According to HSE06+D3, AsInSe$_3$ (#36) has a calculated minimum direct band gap of 1.67 eV, a calculated energy gap including spin-orbit interaction of 1.04 eV, a ρ$_{calc}$ of 6.08 g/cc and a decomposition energy (negative if stable) of -12 meV atom⁻¹.

At the HSE level, BiGa$_{20}$La$_{11}$O$_{48}$ (#22) shows a calculated minimum direct band gap of 4.34 eV, a calculated energy gap including spin-orbit interaction of 4.21 eV, a ρ$_{calc}$ of 6.41 g/cc and a decomposition energy (negative if stable) of 3 meV atom⁻¹.

At the HSE level, germanium(IV) sulfide (GeS$_2$) (#122) shows a calculated minimum direct band gap of 3.85 eV and a calculated energy gap including spin-orbit interaction of 3.69 eV. In the lab, GeS2 (phase not stated) shows a band gap of 3.4 eV.

According to HSEsol, Ge$_7$In$_{16}$PbTe$_{32}$ (#82) has a calculated minimum direct band gap of 0.97 eV, a ρ$_{calc}$ of 5.56 g/cc and a decomposition energy (negative if stable) of 98 meV atom⁻¹.

According to HSE, TbSnO3Cl (C2/m) (remark: 4f levels left out) has a calculated minimum direct band gap of 5.02 eV and a calculated energy gap including spin-orbit interaction of 4.96 eV.

At the HSE level, B$_2$O$_9$S$_2$ (#5) shows a calculated minimum direct band gap of 9.40 eV.

At the HSE level, cadmium metagermanate (CdGeO$_3$) (#15) shows a calculated minimum direct band gap of 3.48 eV, a ρ$_{calc}$ of 5.86 g/cc and a decomposition energy (negative if stable) of 1 meV atom⁻¹. Measurements on it find a density of 5.7 g/cm³ (diopside type, direct density measurement).

According to HSE, chalcopyrite CdGeAs2 (I-42d) has a calculated minimum direct band gap of 0.44 eV and a calculated energy gap including spin-orbit interaction of 0.38 eV. Measurements on it find a band gap of 0.53 eV and a band gap of 0.56 eV (295 K, infrared transmission).

According to HSE, Ca$_3$Hf$_2$O$_7$ (#68) has a calculated minimum direct band gap of 5.61 eV.

At the HSE level, AgCuZnSnS4 (I-4) shows a calculated minimum direct band gap of 1.35 eV and a calculated energy gap including spin-orbit interaction of 1.35 eV. Experiment gives AgCuZnSnS4 (I-4) a band gap of 1.57 eV (film, reflectance).

According to r²SCAN, SrZrTeO6 (P312) has a calculated minimum direct band gap of 3.51 eV.

According to HSE, K$_3$O$_7$U$_2$ (#139) has a calculated minimum direct band gap of 2.05 eV.

At the HSE level, lanthanum lutetium oxide (LaLuO$_3$) (#62) shows a calculated minimum direct band gap of 6.37 eV and a calculated energy gap including spin-orbit interaction of 6.33 eV. Experiment gives it an optical gap of 5.6 eV (perovskite).

According to HSE, Hf2ZrN4 (Cmcm) has a calculated minimum direct band gap of 1.00 eV.

At the r2SCAN+U level, CdO$_{10}$V$_4$ (#2) shows a calculated minimum direct band gap of 1.19 eV and a calculated energy gap including spin-orbit interaction of 1.11 eV.

At the HSE level, (NO2)2(S3O10) (Cc) shows a calculated minimum direct band gap of 4.03 eV.

According to HSE, xilingolite (Bi$_2$Pb$_3$S$_6$) has a calculated minimum direct band gap of 1.01 eV and a calculated energy gap including spin-orbit interaction of 0.47 eV.

At the HSE level, BiLaO$_4$ (#14) shows a calculated minimum direct band gap of 3.08 eV.

According to HSE, M-fergusonite praseodymium niobate (remark: 4f levels left out) has a calculated minimum direct band gap of 5.36 eV.

At the HSE level, CdGeLi$_2$O$_4$ (#31) shows a calculated minimum direct band gap of 4.34 eV and a calculated energy gap including spin-orbit interaction of 4.18 eV.

According to r²SCAN, Cl$_6$Cs$_2$RbY (#225) has a calculated minimum direct band gap of 5.75 eV.

At the HSE level, CuRhSnS4 (P4122) shows a calculated minimum direct band gap of 2.19 eV, a calculated energy gap including spin-orbit interaction of 2.15 eV, a ρ$_{calc}$ of 5.25 g/cc and a decomposition energy (negative if stable) of -95 meV atom⁻¹.

At the HSE level, chalcopyrite GeSb$_2$Zn shows a calculated minimum direct band gap of 0.61 eV and a calculated energy gap including spin-orbit interaction of 0.39 eV.

According to r2SCANh, Sr3B2S6 (C2/c) has a calculated minimum direct band gap of 3.33 eV, a ρ$_{calc}$ of 3.08 g/cc and a decomposition energy (negative if stable) of -16 meV atom⁻¹.

At the HSE level, MgHgSe2 (Pmn21) shows a calculated minimum direct band gap of 1.35 eV.

At the HSE level, Ba$_3$MgO$_9$Sb$_2$ (#194) shows a calculated minimum direct band gap of 4.82 eV.

According to HSE, BCaGaO$_4$ (#37) has a calculated minimum direct band gap of 5.87 eV, a calculated energy gap including spin-orbit interaction of 5.82 eV, a ρ$_{calc}$ of 3.24 g/cc and a decomposition energy (negative if stable) of -8 meV atom⁻¹.

According to HSE, CdCu$_2$S$_2$SiTe$_2$ (#5) has a calculated minimum direct band gap of 1.62 eV.

According to HSE, wurtzite-stannite copper cadmium germanium sulfide (#31) has a calculated minimum direct band gap of 1.72 eV, a ρ$_{calc}$ of 4.54 g/cc and a decomposition energy (negative if stable) of -19 meV atom⁻¹. When it is measured, the band gap is 2.05 eV (orthorhombic wurtzite-like, quoted from earlier experiment) and the density is 4.6067 g/cm³ (orthorhombic, X-ray density).

At the r2SCAN+rVV10 level, CuNaS$_2$ (#58) shows a calculated minimum direct band gap of 1.25 eV.

At the r2SCAN+U level, ErCrF6 (Fm-3m) (remark: 4f levels left out) shows a calculated minimum direct band gap of 4.04 eV.

At the HSE level, hexavanadium tridecaoxide (V$_6$O$_{13}$) (#5) shows a calculated minimum direct band gap of 2.11 eV, a ρ$_{calc}$ of 3.92 g/cc and a decomposition energy (negative if stable) of 16 meV atom⁻¹. When V6O13 (C2/m) is measured, the density is 3.91 g/cm³.